| Formula | Symmetry | Method | Result | expt. |
|---|---|---|---|---|
| monoclinic Co2Y2Si2C | C2/m, No. 12 | r2SCAN | plasma frequency 2.92 eV; rms Fermi velocity 3.11 ×10⁵ m/s; resistivity times mean free path 18.9 ×10⁻¹⁶ Ω m²; lowest plasma frequency 2.19 eV; highest plasma frequency 3.24 eV; resistivity times mean free path along best axis 15.5 ×10⁻¹⁶ Ω m² | - |
| orthorhombic Zn5Cu6Ti | Cmmm, No. 65 | r2SCAN | plasma frequency 4.47 eV; rms Fermi velocity 5.85 ×10⁵ m/s; resistivity times mean free path 16.0 ×10⁻¹⁶ Ω m²; lowest plasma frequency 3.44 eV; highest plasma frequency 5.35 eV; resistivity times mean free path along best axis 10.9 ×10⁻¹⁶ Ω m² | - |
| Ba4Au | I41/amd | r2SCAN | plasma frequency 1.32 eV; rms Fermi velocity 1.74 ×10⁵ m/s; resistivity times mean free path 54.0 ×10⁻¹⁶ Ω m²; lowest plasma frequency 1.27 eV; highest plasma frequency 1.42 eV; resistivity times mean free path along best axis 50.4 ×10⁻¹⁶ Ω m² | - |
| La3Au7Ge4 | C2/m | r2SCAN | plasma frequency 2.84 eV; rms Fermi velocity 4.28 ×10⁵ m/s; resistivity times mean free path 28.3 ×10⁻¹⁶ Ω m²; lowest plasma frequency 2.28 eV; highest plasma frequency 3.53 eV; resistivity times mean free path along best axis 18.7 ×10⁻¹⁶ Ω m² | - |
| tetragonal Pt3TcLa2Si4 | P-4m2, No. 115 | r2SCAN | plasma frequency 3.40 eV; rms Fermi velocity 4.94 ×10⁵ m/s; resistivity times mean free path 22.5 ×10⁻¹⁶ Ω m²; lowest plasma frequency 1.78 eV; highest plasma frequency 3.97 eV; resistivity times mean free path along best axis 16.9 ×10⁻¹⁶ Ω m² | - |
| hexagonal AlRhSc | P-62m, No. 189 | r2SCAN | plasma frequency 3.54 eV; rms Fermi velocity 3.70 ×10⁵ m/s; resistivity times mean free path 15.9 ×10⁻¹⁶ Ω m²; lowest plasma frequency 2.85 eV; highest plasma frequency 4.63 eV; resistivity times mean free path along best axis 8.91 ×10⁻¹⁶ Ω m² | - |
| monoclinic Zn2CuMg8 | C2/m, No. 12 | r2SCAN | plasma frequency 6.33 eV; rms Fermi velocity 9.82 ×10⁵ m/s; resistivity times mean free path 12.6 ×10⁻¹⁶ Ω m²; lowest plasma frequency 6.12 eV; highest plasma frequency 6.48 eV; resistivity times mean free path along best axis 12.0 ×10⁻¹⁶ Ω m² | - |
| monoclinic InPd6Sr2Sb | C2/m, No. 12 | r2SCAN | plasma frequency 2.96 eV; rms Fermi velocity 3.98 ×10⁵ m/s; resistivity times mean free path 24.5 ×10⁻¹⁶ Ω m²; lowest plasma frequency 2.54 eV; highest plasma frequency 3.17 eV; resistivity times mean free path along best axis 22.0 ×10⁻¹⁶ Ω m² | - |
| orthorhombic OsTmB4 | Pbam, No. 55 | r2SCAN | plasma frequency 2.99 eV; rms Fermi velocity 5.00 ×10⁵ m/s; resistivity times mean free path 29.5 ×10⁻¹⁶ Ω m²; lowest plasma frequency 2.71 eV; highest plasma frequency 3.12 eV; resistivity times mean free path along best axis 25.9 ×10⁻¹⁶ Ω m² | - |
| rhombohedral Au4AgMg2La | R-3m, No. 166 | r2SCAN | plasma frequency 4.76 eV; rms Fermi velocity 6.58 ×10⁵ m/s; resistivity times mean free path 15.7 ×10⁻¹⁶ Ω m²; lowest plasma frequency 3.63 eV; highest plasma frequency 5.24 eV; resistivity times mean free path along best axis 13.5 ×10⁻¹⁶ Ω m² | - |
| tetragonal PdMoTa2 | P4/mmm, No. 123 | r2SCAN | plasma frequency 5.38 eV; rms Fermi velocity 4.83 ×10⁵ m/s; resistivity times mean free path 8.67 ×10⁻¹⁶ Ω m²; lowest plasma frequency 5.08 eV; highest plasma frequency 5.93 eV; resistivity times mean free path along best axis 7.71 ×10⁻¹⁶ Ω m² | - |
| rhombohedral Bi6AuRh | R-3, No. 148 | r²SCAN+rVV10 | plasma frequency 4.35 eV; rms Fermi velocity 6.48 ×10⁵ m/s; resistivity times mean free path 18.0 ×10⁻¹⁶ Ω m²; lowest plasma frequency 3.61 eV; highest plasma frequency 4.68 eV; resistivity times mean free path along best axis 15.6 ×10⁻¹⁶ Ω m² | - |
| YCu5In7 | Imm2 | r2SCAN | plasma frequency 4.80 eV; rms Fermi velocity 8.01 ×10⁵ m/s; resistivity times mean free path 18.2 ×10⁻¹⁶ Ω m²; lowest plasma frequency 4.59 eV; highest plasma frequency 5.05 eV; resistivity times mean free path along best axis 16.4 ×10⁻¹⁶ Ω m² | - |
| tetragonal In7Ir5 | I4mm, No. 107 | r2SCAN | plasma frequency 2.99 eV; rms Fermi velocity 3.36 ×10⁵ m/s; resistivity times mean free path 19.6 ×10⁻¹⁶ Ω m²; lowest plasma frequency 1.90 eV; highest plasma frequency 3.40 eV; resistivity times mean free path along best axis 15.6 ×10⁻¹⁶ Ω m² | - |
| La2MgGa6 | P-3m1 | r2SCAN | plasma frequency 3.34 eV; rms Fermi velocity 5.54 ×10⁵ m/s; resistivity times mean free path 28.4 ×10⁻¹⁶ Ω m²; lowest plasma frequency 3.01 eV; highest plasma frequency 3.49 eV; resistivity times mean free path along best axis 25.5 ×10⁻¹⁶ Ω m² | - |
| orthorhombic Sn5Sc6 | Ibam, No. 72 | r2SCAN | plasma frequency 1.50 eV; rms Fermi velocity 1.68 ×10⁵ m/s; resistivity times mean free path 41.8 ×10⁻¹⁶ Ω m²; lowest plasma frequency 1.39 eV; highest plasma frequency 1.64 eV; resistivity times mean free path along best axis 38.5 ×10⁻¹⁶ Ω m² | - |
| monoclinic Bi2AgSbTe4 | P2/m, No. 10 | r²SCAN+rVV10 | plasma frequency 6.19 eV; rms Fermi velocity 10.0 ×10⁵ m/s; resistivity times mean free path 14.0 ×10⁻¹⁶ Ω m²; lowest plasma frequency 6.01 eV; highest plasma frequency 6.50 eV; resistivity times mean free path along best axis 13.0 ×10⁻¹⁶ Ω m² | - |
| YZr4Rh5 | P4/mmm | r2SCAN | plasma frequency 4.70 eV; rms Fermi velocity 4.57 ×10⁵ m/s; resistivity times mean free path 10.7 ×10⁻¹⁶ Ω m²; lowest plasma frequency 2.77 eV; highest plasma frequency 5.41 eV; resistivity times mean free path along best axis 8.25 ×10⁻¹⁶ Ω m² | - |
| orthorhombic GaAg5Ba6 | Immm, No. 71 | r2SCAN | plasma frequency 2.87 eV; rms Fermi velocity 3.52 ×10⁵ m/s; resistivity times mean free path 23.0 ×10⁻¹⁶ Ω m²; lowest plasma frequency 2.57 eV; highest plasma frequency 3.28 eV; resistivity times mean free path along best axis 18.2 ×10⁻¹⁶ Ω m² | - |
| cubic Pd6Ca5Si6 | Im-3m, No. 229 | r2SCAN | plasma frequency 3.80 eV; rms Fermi velocity 5.79 ×10⁵ m/s; resistivity times mean free path 21.2 ×10⁻¹⁶ Ω m² | - |
| Ca3Ni3Ge | Cmcm | r2SCAN | plasma frequency 3.05 eV; rms Fermi velocity 3.04 ×10⁵ m/s; resistivity times mean free path 18.2 ×10⁻¹⁶ Ω m²; lowest plasma frequency 1.85 eV; highest plasma frequency 4.05 eV; resistivity times mean free path along best axis 12.0 ×10⁻¹⁶ Ω m² | - |
| A15 Ta | - | r2SCAN | plasma frequency 2.48 eV; rms Fermi velocity 3.08 ×10⁵ m/s; resistivity times mean free path 26.3 ×10⁻¹⁶ Ω m² | Ta (Im-3m): plasma energy = 7.2 eV (295 K, Drude fit) |
| hexagonal ZnSc6Sb2 | P-62m, No. 189 | r2SCAN | plasma frequency 1.64 eV; rms Fermi velocity 2.19 ×10⁵ m/s; resistivity times mean free path 43.7 ×10⁻¹⁶ Ω m²; lowest plasma frequency 1.35 eV; highest plasma frequency 2.11 eV; resistivity times mean free path along best axis 27.5 ×10⁻¹⁶ Ω m² | - |
| tetragonal Al8Cr4Ce | I4/mmm, No. 139 | r2SCAN | plasma frequency 1.79 eV; rms Fermi velocity 2.58 ×10⁵ m/s; resistivity times mean free path 42.9 ×10⁻¹⁶ Ω m²; lowest plasma frequency 1.49 eV; highest plasma frequency 1.93 eV; resistivity times mean free path along best axis 37.1 ×10⁻¹⁶ Ω m² | - |
| orthorhombic Cu2ScSi | Cmcm, No. 63 | r2SCAN | plasma frequency 4.37 eV; rms Fermi velocity 5.22 ×10⁵ m/s; resistivity times mean free path 14.2 ×10⁻¹⁶ Ω m²; lowest plasma frequency 3.59 eV; highest plasma frequency 5.18 eV; resistivity times mean free path along best axis 10.7 ×10⁻¹⁶ Ω m² | - |
| tetragonal Al3Ni4V | P4/mmm, No. 123 | r2SCAN | plasma frequency 3.54 eV; rms Fermi velocity 3.33 ×10⁵ m/s; resistivity times mean free path 14.0 ×10⁻¹⁶ Ω m²; lowest plasma frequency 3.54 eV; highest plasma frequency 3.55 eV; resistivity times mean free path along best axis 13.6 ×10⁻¹⁶ Ω m² | - |
| Hf2ZrSb | Cmcm | r2SCAN | plasma frequency 3.61 eV; rms Fermi velocity 3.83 ×10⁵ m/s; resistivity times mean free path 15.2 ×10⁻¹⁶ Ω m²; lowest plasma frequency 2.44 eV; highest plasma frequency 4.28 eV; resistivity times mean free path along best axis 11.1 ×10⁻¹⁶ Ω m² | - |
| hexagonal In3Zr5S | P63/mcm, No. 193 | r2SCAN | plasma frequency 2.10 eV; rms Fermi velocity 2.47 ×10⁵ m/s; resistivity times mean free path 29.8 ×10⁻¹⁶ Ω m²; lowest plasma frequency 1.81 eV; highest plasma frequency 2.58 eV; resistivity times mean free path along best axis 19.9 ×10⁻¹⁶ Ω m² | - |
| orthorhombic RuTaSc | Cmcm, No. 63 | r2SCAN | plasma frequency 4.11 eV; rms Fermi velocity 3.70 ×10⁵ m/s; resistivity times mean free path 11.7 ×10⁻¹⁶ Ω m²; lowest plasma frequency 3.02 eV; highest plasma frequency 4.85 eV; resistivity times mean free path along best axis 8.32 ×10⁻¹⁶ Ω m² | - |
| rhombohedral Ga5Ag12Ca2 | R-3m, No. 166 | r2SCAN | plasma frequency 3.98 eV; rms Fermi velocity 6.94 ×10⁵ m/s; resistivity times mean free path 23.2 ×10⁻¹⁶ Ω m²; lowest plasma frequency 3.80 eV; highest plasma frequency 4.31 eV; resistivity times mean free path along best axis 20.5 ×10⁻¹⁶ Ω m² | - |
| orthorhombic Al2ZnAu6 | Fmmm, No. 69 | r2SCAN | plasma frequency 8.03 eV; rms Fermi velocity 12.8 ×10⁵ m/s; resistivity times mean free path 9.98 ×10⁻¹⁶ Ω m²; lowest plasma frequency 8.01 eV; highest plasma frequency 8.08 eV; resistivity times mean free path along best axis 9.81 ×10⁻¹⁶ Ω m² | - |
| monoclinic CuNb2As | P21/m, No. 11 | r2SCAN | plasma frequency 2.26 eV; rms Fermi velocity 3.13 ×10⁵ m/s; resistivity times mean free path 34.8 ×10⁻¹⁶ Ω m²; lowest plasma frequency 1.95 eV; highest plasma frequency 2.44 eV; resistivity times mean free path along best axis 29.6 ×10⁻¹⁶ Ω m² | - |